Computed values

Y2CoMnO6 (P-6m2)
functional: DFT (r2SCAN)
magnetic moment: 0.7 μ_B/atom

wurtzite AlN, +1% biaxial strain parallel to (10-10)
functional: MEAM (force field)
volume: 11 Å3/atom
measured: unstrained AlN (P63mc): volume = 10.43 Å³/atom (diffraction)

Ge2SSe (R-3m), at 2 GPa
functional: PET-OMAD-S (machine-learned potential)
softest optical mode frequency at q = 0 (negative if unstable): -66.90 cm-1

ZrNb2TaSi8 (C222)
functional: DFT (r2SCAN)
volume: 15 Å3/atom

NaV2Cr3O8 (Cm)
functional: PBE+U
volume: 11 Å3/atom

Cd2NbVO7 (Ima2)
functional: PBE+U
volume: 13 Å3/atom

GaSb (I4mm), at 1.5 GPa
functional: optB88-vdW
density of states at the Fermi energy: 0.584 states/eV per atom
average vF: 7.881 10⁵ m/s

luzonite-type In3GaAs4 (P-43m), -1.5% biaxial strain in the (001) plane
functional: DFT (PBEsol)
volume: 26 Å3/atom

alpha-CsPbBr3, +2.4% [110] uniaxial strain, lateral dimensions fixed
functional: DFT (PBE)
mh* (harmonic average over directions): 0.195 m0
strain energy Es: 2.160 meV/atom
longitudinal stress in uniaxial tension (+) or compression (−): 0.651 GPa
measured: unstrained CsPbBr3 (Pnma): hole mass = 0.24 m_e (single crystal, angle-resolved photoelectron spectroscopy)

HgBa2Ca2Cu3O8 (P4/mmm), biaxially strained by +1.5% in the (100) plane, cell otherwise fixed
functional: CHGNet 0.3.0 (machine-learned potential)
strain energy Es: 2.933 meV/atom
direction-averaged in-plane stress σip (positive for tension): 1.860 GPa

Ta2NbSe2Te4 (Cm), -0.75% [001] uniaxial strain
functional: DFT-LDA
electronic density of states near the Fermi level (within about 0.2 eV): 0.357 states/eV per atom

GeSi2N4 (P21/m), lattice fixed to that of SnSi2N4
functional: HSE06@PBE
computed electronic band gap: 3.9 eV

tetragonal La2CoO4 (I4/mmm), -2% uniaxial strain along [100]
functional: DFT (PBE)
electronic density of states near the Fermi level (within about 0.2 eV): 0.412 states/eV per atom
near-EF spin polarization: -62.87 %
largest on-site spin moment: 1.738 μ_B
measured: unstrained La2CoO4 (Cmce): ordered moment = 2.9 μB (for Co)

Li2TaSbO6 (R3), +1.2% biaxial strain parallel to (11-20)
functional: SevenNet-0 (machine-learned potential)
volume: 11 Å3/atom

NbSi4C5 (Imm2)
functional: DFT (r2SCAN)
electronic density of states near the Fermi level (within about 0.2 eV): 0.210 states/eV per atom

Mg2SnGeO6 (R3), +2% biaxial strain parallel to (11-20)
functional: rigid-ion Morse (force field)
strain energy Es: 9.276 meV/atom
direction-averaged in-plane stress σip (positive for tension): 6.924 GPa